Computed values

compound  symmetry  case  measured  method  remark  result
SrMg2Y  P4/mmm, No. 123  -  -  r²SCAN  -  mean density of states in a window of roughly ±0.2 eV centred on E_F 0.952 states/eV per atom; Fermi velocity averaged over the Fermi surface 3.145 10⁵ m/s; Drude plasma energy ħω_p averaged over directions 3.413 eV; intraband plasma energy for polarisation parallel to the basal plane 3.796 eV; Drude plasma energy ħω_p along the c axis 2.474 eV; ρ × λ (directional average) 15.86 10⁻¹⁶ Ω m²
TiSO  P21212  -  -  rVV10  -  volume 14 Å^3/atom
Ta3In  P4/mmm, No. 123  +1.2% (100) biaxial strain  -  HISS+SOC  -  calculated E_gap 0.0 eV
α-quartz SiO2  -  shear strain of +6.75% between the [1-100] and [0001] directions  unstrained SiO2 (P42/mnm): optical gap 8.75 eV (single crystal, 290 K, optical absorption threshold)  RS-DDH  -  calculated minimum direct energy gap 10.28 eV
Sb3ScSe2S2Te2  Cm, No. 8  -  -  PET-OMat-S+D3(BJ) (machine-learned potential)  -  lowest zone-center optical phonon frequency (negative if imaginary) 41.61 cm^-1
Ba4Sr6PdPt  C2/m, No. 12  -  -  r²SCAN  -  calculated E_gap 0.0 eV
YSc4AlN6  Pmmm, No. 47  -  -  r²SCAN  -  hole eff. mass (directional harmonic avg.) 0.355 m_0
SrCaHf2N4  P4mm, No. 99  -  -  PET-OMAD-S (machine-learned potential)  without LO-TO splitting  highest Γ-point phonon frequency 733 cm^-1
MgCdSi2As4  I-4, No. 82  under uniaxial strain of +2.4% in the [110] direction, other dimensions fixed  -  HSE  -  calculated E_gap 1.7 eV
CuIr3  Cmmm, No. 65  uniaxial strain ∥ [100]: -1.2%  -  HSE  -  volume 14 Å^3/atom
Co4NiPtGa6  I4/mmm, No. 139  -  -  HISS  -  calculated E_gap 0.0 eV
MgZrN2  R-3m  -1% biaxial strain in the (0001) plane  -  GGA-PBEsol  -  calculated minimum direct energy gap 1.919 eV